Calculated properties

At the DFT (PBEsol) level, WSiC₂ in R3m (remark: without LO-TO splitting) shows a highest Γ-point phonon frequency of 781 cm⁻¹.
At the DFT (PBEsol) level, wurtzite SiGe in P63mc (-1.6% biaxial strain in the (0001) plane) (remark: without LO-TO splitting) shows a highest Γ-point phonon frequency of 417 cm⁻¹. When Si0.5Ge0.5 (diamond-type random alloy, Fd-3m) is measured, the highest zone-centre phonon is 490 cm⁻¹ (film, 300 K, Raman scattering).
At the r²SCAN+D4 level, wurtzite ZnS in P63mc (remark: without LO-TO splitting) shows a highest Γ-point phonon frequency of 345 cm⁻¹. Measurements on ZnS (F-43m) find a highest zone-centre phonon of 278 cm⁻¹ (at 16 K, by Raman scattering).
At the PBE+D3 level, In₃AlNAs₃ in P3m1 (remark: without LO-TO splitting) shows a highest Γ-point phonon frequency of 667 cm⁻¹.
According to DFT (r2SCAN), CuInSe2 in P-4m2 (remark: without LO-TO splitting) has a highest Γ-point phonon frequency of 208 cm⁻¹. When CuInSe2 (I-42d) is measured, the highest zone-centre phonon is 212 cm⁻¹ (unpolarised far-infrared reflectivity).
At the GFN1-xTB (tight binding) level, ordered Si₀.₆₂₅Ge₀.₃₇₅ in P4̄3m (P = 2 GPa) (remark: without LO-TO splitting) shows a highest Γ-point phonon frequency of 432 cm⁻¹.
According to DFT (PBE), Si (remark: without LO-TO splitting) has a highest Γ-point phonon frequency of 508 cm⁻¹. As measured, it has a highest zone-centre phonon of 520.9 cm⁻¹ (Raman).
At the DFT (PBEsol) level, B2 NiMn in Pm3̄m (in the NiAl lattice) (remark: without LO-TO splitting) shows a highest Γ-point phonon frequency of 261 cm⁻¹.
According to PW91, CdTe (uniaxial [001] strain of +1.6%, laterally clamped) (remark: without LO-TO splitting) has a highest Γ-point phonon frequency of 142 cm⁻¹. Experiment gives unstrained CdTe (F-43m) a highest zone-centre phonon of 141 cm⁻¹ (Raman scattering).
At the MACE-MPA-0+D3(BJ) (machine-learned potential) level, a freestanding sheet of LiSbSe₂ (ε_biax = +2% in plane) (remark: without LO-TO splitting) shows a highest Γ-point phonon frequency of 255 cm⁻¹.
According to DFT (r2SCAN), TaGe in P63/mmc (remark: without LO-TO splitting) has a highest Γ-point phonon frequency of 286 cm⁻¹.
At the PBE+D4 level, rock salt AgCl (in the AgBr lattice) (remark: without LO-TO splitting) shows a highest Γ-point phonon frequency of 55 cm⁻¹. In experiments on unstrained AgCl (Fm-3m), the highest zone-centre phonon is 119 cm⁻¹ (25 K, far-infrared reflection).
According to MACE-MPA-0 (machine-learned potential), CdCo₂O₃ in I4̄m2 (remark: not the ground state; without LO-TO splitting) has a highest Γ-point phonon frequency of 467 cm⁻¹.
At the DFT (PBE) level, ordered Mg₀.₅Zn₀.₅O in R3̄m (remark: without LO-TO splitting) shows a highest Γ-point phonon frequency of 522 cm⁻¹.
According to DFT (PBEsol), B₆N₅P in R3 (remark: without LO-TO splitting) has a highest Γ-point phonon frequency of 1088 cm⁻¹.
At the DFT (PBEsol) level, wurtzite InSb in P6₃mc (uniaxial strain ∥ [11̄00]: +1.5%) (remark: doubtful: differences from other cells or methods may come from unequal k-meshes, smearings or other settings; without LO-TO splitting) shows a highest Γ-point phonon frequency of 174 cm⁻¹. Experiment gives unstrained InSb (zincblende, F-43m) a highest zone-centre phonon of 179.6 cm⁻¹ (300 K, polarized micro-Raman).
At the DFT (r2SCAN) level, TiS in P-6m2 (remark: without LO-TO splitting) shows a highest Γ-point phonon frequency of 377 cm⁻¹.
At the DFT (LDA) level, ordered InAs₀.₅Sb₀.₅ in P4̄m2 (remark: without LO-TO splitting) shows a highest Γ-point phonon frequency of 206 cm⁻¹.
At the DFT (PBE) level, TaIrCo₂ in P4/mmm (shear strain of +1.12% between the [110] and [001] directions) (remark: without LO-TO splitting) shows a highest Γ-point phonon frequency of 235 cm⁻¹.
At the DFT (PBE) level, InCuSn₂ in P6̄m2 (remark: without LO-TO splitting) shows a highest Γ-point phonon frequency of 153 cm⁻¹.
At the DFT (PBEsol) level, YIn₄N₅ in I4/mmm (remark: without LO-TO splitting) shows a highest Γ-point phonon frequency of 559 cm⁻¹.
At the DFT (PBEsol) level, GaAlN2 in R-3m (at 3 GPa) (remark: without LO-TO splitting) shows a highest Γ-point phonon frequency of 694 cm⁻¹.
According to DFT (PBEsol), LuAgS2 in I41/amd (+1.6% biaxial strain in the (100) plane) (remark: without LO-TO splitting) has a highest Γ-point phonon frequency of 316 cm⁻¹.
According to MACE-MPA-0 (machine-learned potential), CoP₂O₆ in P4₂/mnm (remark: without LO-TO splitting) has a highest Γ-point phonon frequency of 852 cm⁻¹.